Computed values

r²SCAN gives hafnium oxysulfide (HfOS) (space group #198) a shear modulus (Hill average) of 64.88 GPa, a Young's modulus (Hill average) of 170.3 GPa, an elastic constant C11 of 235.9 GPa, an elastic constant C12 of 109.0 GPa and an elastic constant C44 of 65.85 GPa.

MACE-MPA-0 (machine-learned potential) predicts that HfSnSi2O8 (space group #71) has a formation energy of -2.63 eV/atom.

PBEsol gives the magnesium lanthanum oxide MgLa2O4 (space group #139) a volume of 13.3 Å³/atom.

PBE gives Zn2SnSiN4 (space group #7) a volume of 12.2 Å³/atom.

r²SCAN gives CaHgGeSb2 (space group #187) (-2.4% equibiaxial strain in (0001), other strain components zero) a density of states within about 0.2 eV of the Fermi level of 0.550 states/eV per atom, an energy relative to the unstrained cell of 12.52 meV/atom and a mean in-plane stress, positive in tension of -2.730 GPa.

r²SCAN gives bismuth dioxide (BiO2) (space group #136) (starting from the Imma phase) a volume of 15.4 Å³/atom. When BiO2 (P21/m) is measured, the volume is 23.80 Å³/atom (298 K, diffraction).

PET-OMAD-S (machine-learned potential) gives InBAl2Sb4 (space group #25) a shear modulus (Hill average) of 26.91 GPa and a Young's modulus (Hill average) of 69.39 GPa.

PBE predicts that Ge5Si3 (space group #156) (external pressure of 1 GPa) has a calculated smallest direct gap of 0.396 eV.

MACE-MPA-0 (machine-learned potential) gives CuInSn2 intermetallic (space group #187) a formation energy of 0.04 eV/atom.

PBEsol predicts that Fe2Pt3Ni3 intermetallic (space group #115) (under biaxial strain of -2% in the (001) plane) has a density of states within about 0.2 eV of the Fermi level of 0.893 states/eV per atom, a spin polarisation near the Fermi level of -54.21 %, a largest spin moment on one atom of 2.993 μB, an energy relative to the unstrained cell of 10.89 meV/atom and a mean in-plane stress, positive in tension of -7.028 GPa.

PBE+D3(BJ) gives BiSb3SeTe5 (space group #8) (+2.4% equibiaxial strain in (100), other strain components zero) an energy relative to the unstrained cell of 10.60 meV/atom and a mean in-plane stress, positive in tension of 2.166 GPa.

PBEsol predicts that Ti3NiSi4 (space group Pm) (+0.5% uniaxial strain along [010]) has a density of states within about 0.2 eV of the Fermi level of 0.475 states/eV per atom.

PET-OMat-S (machine-learned potential) gives InBSb2 (space group #115) a bulk modulus of 55 GPa.

PBE predicts that purple gold (AuAl2) has a density of 7.499 g/cm³, a mean distance to the nearest neighbour of 2.623 Å, a lattice constant a of 6.057 Å and a mean distance from the Al site to its 4 nearest neighbours of 2.623 Å. When it is measured, the density is 7.71 g/cm³ (fcc, X-ray density from lattice constant) and a = 5.99 Å (C1 (fluorite or antifluorite type)).

PBEsol predicts that Pd3Cu intermetallic (space group #65) has a volume of 13.8 Å³/atom.

rev-vdW-DF2 predicts that boron nitride (BN) (space group #187) (under biaxial strain of +3% in the (0001) plane) (remark: without LO-TO splitting) has a highest zone-center phonon of 1187 cm-1. Experimentally, unstrained BN (hexagonal, AA' stacking, P63/mmc) has a highest zone-centre phonon of 1367 cm⁻¹ (infrared spectroscopy).

PBEsol+D3 predicts that rock-salt indium monotelluride (external pressure of 4 GPa) (remark: without LO-TO splitting) has a highest zone-center phonon of 113 cm-1.

r²SCAN gives Mg2CdPb intermetallic (space group #216) (remark: doubtful) a mean Fermi velocity of 9.116 10⁵ m/s.

rev-vdW-DF2 predicts that the cadmium tin oxide CdSnO2 (space group #129) has a volume of 16.4 Å³/atom.

SCAN gives Ga2TeS (space group #69) (remark: doubtful: it includes the strain energy of another functional's geometry) a formation energy of -0.30 eV/atom.

PBE gives SnSi4C5 (space group #156) (-3% axial strain in the [1-100] direction) (remark: doubtful: the gap is so narrow that the bands may be inverted) an electron effective mass of 0.37 m_e.

PBE predicts that wurtzite zinc sulphide (space group #186) has a lowest optical phonon at the zone centre (negative if imaginary) of 67.52 cm⁻¹.

PET-OMat-S (machine-learned potential) gives SiC (space group I-4m2) a volume of 10.8 Å³/atom. Measurements on SiC (R3m) find a volume of 10.36 Å³/atom (diffraction).

PBEsol predicts that the indium gallium aluminum oxide InGa2AlO6 (space group #146) (+1.5% axial strain in the [1-100] direction) (remark: doubtful) has a hole mass (harmonic mean over directions) of 2.078 m_e.